Crystal & Symmetry & Case & Method & Remark & Result & lab value \\
\hline
trigonal ordered HfS$_{1.2}$Se$_{0.8}$ & P3m1, #156 & Y$_{Hf}$ (site 4 of 5), substituted fraction x = 1/15 & PBE+D3(BJ) & - & a-axis length 3.670 angstrom; c 29.20 angstrom; average of the 6 shortest interatomic distances from the doping site 2.679 angstrom; ΔV/V (per-atom volumes) 0.101 % & - \\
hexagonal ordered In$_{0.5}$Ga$_{0.5}$S$_{0.5}$Se$_{0.5}$ & P-6m2, #187 & Mg$_{In}$, substituted fraction x = 1/8 & PBE+D3(BJ) & - & a-axis length 3.813 angstrom; c 15.88 angstrom; average of the 4 shortest interatomic distances from the doping site 2.585 angstrom; ΔV/V (per-atom volumes) -1.320 % & - \\
Ru2Si & Pnma & - & optB86b-vdW & - & theoretical energy band gap 0.00 eV & - \\
Ni2CuSn & Ama2 & (100) surface, 6.4 Å film & PET-OMat-S (machine-learned potential) & - & surface formation energy 1.20 J/m^2 & - \\
tetragonal BaCu$_{2}$PAs & I4mm, #107 & - & PET-MAD-S 1.6 (machine-learned potential) & - & elastic tensor component C$_{44}$ 34.32 GPa; VRH Poisson's ratio 0.302; polycrystalline longitudinal sound velocity 4.109 km s⁻¹; polycrystalline shear wave velocity 2.186 km s⁻¹; θ$_{D}$ from the mean sound velocity 268.0 K & - \\
monoclinic Pd$_{2}$Ni$_{5}$ & C2/m, #12 & - & MEAM (force field) & without LO-TO splitting & top zone-centre optical mode 272 cm⁻¹ & - \\
monoclinic GaAl$_{5}$N$_{6}$ & Cm, #8 & Ga$_{Al}^{0}$ (site 2 of 5), vs. pure elements, 36 atoms/cell & PBE+D3(BJ) & doubtful: it includes the strain energy of another functional's geometry & formation energy 1.92 eV & - \\
Li2CdSiGe2 & R3m & neutral Ge-on-Si antisite, 24-atom cell, from the pure elements & PET-MAD-S 1.6 (machine-learned potential) & - & formation energy -0.26 eV & - \\
trigonal SnW$_{2}$MoS$_{8}$ & P3m1, #156 & S$_{W}^{0}$ (site 1 of 2), supercell size: 36 atoms & DFT (PBE) & - & density of states N(E) averaged over approximately E$_{F}$ ± 0.4 eV 0.149 states/eV per atom & - \\
Mo & Im-3m & (110) surface, 4.4 Å film & MEAM (force field) & - & surface formation energy 2.84 J/m^2 & Mo (Im-3m): mean surface energy 1.96 J/m² (solid at melting point) \\
orthorhombic ordered PbZr$_{0.5}$Ti$_{0.5}$O$_{3}$ & Pmm2, #25 & In$_{Pb}$, substituted fraction x = 1/8 & DFT (r2SCAN) & - & net spin magnetisation per cell 1 μB; largest on-site spin moment 0.155 μB & - \\
α-GeSe & Pnma & sheet, 3 layers & hybrid DFT (HSE06) & - & IP 4.86 eV & GeSe (orthorhombic (GeS-type, Pnma)): ionisation energy 5.47 eV (photoemission) \\
tetrarooseveltite (BiAsO$_{4}$) & - & (001) facet, 8.7 Å thick film & BLYP & - & conduction band minimum below the vacuum level 4.39 eV & - \\
monoclinic TiSn$_{3}$S$_{7}$Se & Cm, #8 & Se$_{Sn}^{0}$ (next to 6 S), vs. pure elements, 24 atoms/cell & DFT (r2SCAN) & - & formation energy 2.37 eV & - \\
trigonal ordered Mg$_{1.5}$Zn$_{0.5}$Si$_{0.5}$Ge$_{0.5}$O$_{4}$ & P3m1, #156 & - & rigid-ion Morse (force field) & - & polycrystalline shear wave velocity 2.759 km s⁻¹; θ$_{D}$ from the mean sound velocity 416.4 K & - \\
tetragonal MgCr$_{2}$O$_{4}$ & I4$_{1}$/amd, #141 & - & DFT (PBEsol) & - & largest on-site spin moment 2.298 μB & ordered moment 1.63 μB (for Cr, neutron powder diffraction) \\
CrW3C2N2 & Fmm2 & under -2.4% of biaxial strain in the (001) plane (on the ordered crystal's own axes) & DFT (PBEsol) & - & density of states N(E) averaged over approximately E$_{F}$ ± 0.4 eV 0.356 states/eV per atom & - \\
Pb2SSe & Pmn21 & - & PET-OMAD-S (machine-learned potential) & doubtful; without LO-TO splitting & top zone-centre optical mode 176 cm⁻¹ & - \\
monoclinic IrPtNi$_{2}$Si$_{4}$ & Pm, #6 & Ni$_{i}^{0}$, vs. pure elements, 32 atoms/cell & PET-OMat-S (machine-learned potential) & - & formation energy 0.38 eV & - \\
orthorhombic BaAg$_{2}$SnSe$_{4}$ (010) & I222, #23 & 11.1 Å thick film & PET-OMAD-S (machine-learned potential) & - & surface formation energy 0.24 J/m^2 & - \\
rhombohedral MoAsI & R3m, #160 & nanosheet, 1-layer & PBE+D3(BJ) & doubtful & IP 5.63 eV & - \\
orthorhombic VMoB$_{4}$ & Pmmm, #47 & Ti$_{V}$, substituted fraction x = 1/4 & DFT (PBEsol) & - & density of states N(E) averaged over approximately E$_{F}$ ± 0.4 eV 0.421 states/eV per atom & - \\
tetragonal GeSc$_{2}$Te$_{4}$ & I-4m2, #119 & - & DFT (PBE) & - & theoretical largest eigenvalue gap in the neighborhood of the Fermi level 0.240 eV; theoretical HOMO-LUMO energy gap ΔE$_{HL}$ 0.240 eV & - \\
Sn2GeSi5 & P1 & - & SCAN & doubtful: it includes the strain energy of another functional's geometry & formation energy referenced to the Cm phases of Sn$_{3}$Si$_{5}$ and Ge$_{3}$Si$_{5}$ 25.58 meV/atom & - \\
orthorhombic NbMoN$_{2}$ & Pmm2, #25 & C$_{N}$ (next to 2 Mo and 4 Nb), dopant: C, 12.5% & DFT (PBEsol) & - & a-axis length 2.826 angstrom; b 2.900 angstrom; c 5.021 angstrom; average of the 6 shortest interatomic distances from the doping site 2.190 angstrom; ΔV/V (per-atom volumes) 0.435 % & - \\
MgCuO₂ & I4₁/amd & - & PW91 & doubtful: it includes the strain energy of another functional's geometry & ΔH$_{f}$ -1.56 eV/atom & - \\
fcc Ir & Fm-3m, #225 & Ir$_{i}^{0}$, vs. pure elements, 27 atoms/cell & DFT (PBEsol) & - & formation energy 11.74 eV & - \\
trigonal ordered Si$_{0.5}$Ge$_{0.375}$Sn$_{0.125}$ & P3m1, #156 & Bi$_{Sn}$, substituted fraction x = 1/4 & DFT (PBEsol) & - & a-axis length 3.988 angstrom; c 13.26 angstrom; average of the 4 shortest interatomic distances from the doping site 2.689 angstrom; ΔV/V (per-atom volumes) 0.921 % & - \\
orthorhombic Nb$_{2}$VSn & Ama2, #40 & - & PET-OMat-S (machine-learned potential) & without LO-TO splitting & top zone-centre optical mode 225 cm⁻¹ & - \\
monoclinic GaAlS$_{3}$ (001) & C2/m, #12 & 13.5 Å thick film & PBE+D3 & doubtful: it includes the strain energy of another functional's geometry & surface formation energy 0.81 J/m^2 & - \\
trigonal ordered InAs$_{0.5}$Sb$_{0.5}$ (11-20) & P3m1, #156 & 6.7 Å thick film & PET-OMat-S+D3(BJ) (machine-learned potential) & - & surface formation energy 0.53 J/m^2 & - \\
monoclinic Zr$_{3}$SSe$_{5}$ & Cm, #8 & - & PBE+D3(BJ) & - & average bond length from Zr to its 6 closest atoms 2.664 angstrom & - \\